Computed values

Compound; Symmetry; Case; Method; Cell volume per atom [Å^3/atom]; lab value
SrAg2GaSn; Imm2; -; r²SCAN; 23.5; -
Ga4P2AsSb; P3m1; +2% uniaxial strain along [1-100]; optB88-vdW; 24.6; -
Ni2Si (dinickel silicide); P-62m; -; AM05; 10.6; Ni2Si (P63/mmc): volume 10.51 Å³/atom (diffraction)
Y4SeS3Te2; C2; -; SevenNet-l3i5 (machine-learned potential); 31.1; -